Calculated properties

We ran revPBE on ZnAg2Ni (P4/mmm) (remark: without LO-TO splitting) and found that its highest zone-center phonon is 212 cm-1. We ran PET-OMat-S (machine-learned potential) on NiCo2MnB2 (Cm) (remark: without LO-TO splitting) and found that its highest zone-center phonon is 531 cm-1. When AlYO3 (P3m1) is calculated with PBE (remark: without LO-TO splitting), the highest zone-center phonon is 748 cm-1. We ran PBEsol on HgNa3 (Fm-3m) (remark: without LO-TO splitting) and found that its highest zone-center phonon is 144 cm-1. When Zn2MgCd3O6 (P31m) (+1% axial strain along [11-20] at fixed cross-section) is calculated with PBEsol (remark: without LO-TO splitting), the highest zone-center phonon is 532 cm-1. When tetragonal LaOF (-3.6% axial strain along [110] at fixed cross-section) is calculated with PBEsol (remark: without LO-TO splitting), the highest zone-center phonon is 505 cm-1. We ran MACE-MPA-0 (machine-learned potential) on AlGaIn2S6 (Cm) (remark: without LO-TO splitting) and found that its highest zone-center phonon is 396 cm-1. When SnPI (Cm) is calculated with PET-MAD-S 1.6+D3(BJ) (machine-learned potential) (remark: without LO-TO splitting), the highest zone-center phonon is 325 cm-1. We ran MEAM (force field) on hcp Ti (+2.4% biaxial strain parallel to (0001), zero out-of-plane strain) (remark: without LO-TO splitting) and found that its highest zone-center phonon is 239 cm-1. We ran SevenNet-0 (machine-learned potential) on Pt3Cu2 (P-3m1) (remark: without LO-TO splitting) and found that its highest zone-center phonon is 214 cm-1. When an ultrathin sheet of CrCl3 is calculated with PBEsol (remark: without LO-TO splitting), the highest zone-center phonon is 379 cm-1. We ran revPBE on ordered CdS0.5Se0.5 (Pmn21) (remark: without LO-TO splitting) and found that its highest zone-center phonon is 256 cm-1. When ZnNiSe2 (R-3m) (under biaxial strain of -1.6% in the (0001) plane) is calculated with PET-OMat-S (machine-learned potential) (remark: without LO-TO splitting), the highest zone-center phonon is 209 cm-1. When an ultrathin sheet of Ga4TeSSe2 is calculated with PBEsol (remark: doubtful; without LO-TO splitting), the highest zone-center phonon is 312 cm-1. We ran Tersoff (force field) on ordered Si0.5Ge0.5 (Ama2) (remark: without LO-TO splitting) and found that its highest zone-center phonon is 497 cm-1. Experiment gives Si0.5Ge0.5 (diamond-type random alloy, Fd-3m) a highest zone-centre phonon of 490 cm⁻¹ (film, 300 K, Raman scattering). We ran GFN1-xTB (tight binding) on B2NP (P3m1) (remark: without LO-TO splitting) and found that its highest zone-center phonon is 938 cm-1.